According to r²SCAN+rVV10, orthorhombic yttrium sulfide (#62) has a K0 of 87 GPa.

At the DFT (r2SCAN) level, tetragonal Be₄Co (#87) shows a K0 of 156 GPa.

According to r²SCAN+U, trigonal CsMo₃O₈ (#164) has a K0 of 29 GPa.

According to r²SCAN+rVV10, Bi2In2Se5 (P-3m1) has a K0 of 40 GPa.

According to r²SCAN+rVV10, monoclinic Ga₂InRu (#14) has a K0 of 115 GPa.

At the r²SCAN+rVV10 level, TiNbS4 (P2/m) shows a K0 of 46 GPa.

According to DFT (r2SCAN), AlB2-type scandium diboride has a K0 of 196 GPa. As measured, ScB2 (P6/mmm) has a bulk modulus of 196 GPa (powder, high-pressure X-ray diffraction).

According to r²SCAN+rVV10, CdIn4Al2As4Se4 (I-4m2) has a K0 of 52 GPa.

At the DFT (r2SCAN) level, tetragonal ordered Ge₀.₇₅Si₀.₂₅ (#115) shows a K0 of 78 GPa.

According to DFT (r2SCAN), orthorhombic HfLu₄O₈ (#36) has a K0 of 145 GPa.

According to DFT (r2SCAN), cubic BaCuZn₁₂ (#226) has a K0 of 85 GPa.

At the DFT (r2SCAN) level, orthorhombic CuRbSe₃Te (#19) shows a K0 of 18 GPa.

At the DFT (r2SCAN) level, orthorhombic Gd₅O₁₂Y₃ (#24) shows a K0 of 144 GPa.

At the r²SCAN+rVV10 level, OsPTe (P21/c) shows a K0 of 166 GPa.

According to r²SCAN+rVV10, monoclinic HfNOSe₂Ta (#4) has a K0 of 158 GPa.

According to DFT (r2SCAN), monoclinic As₂Fe₂Ga (#6) has a K0 of 64 GPa.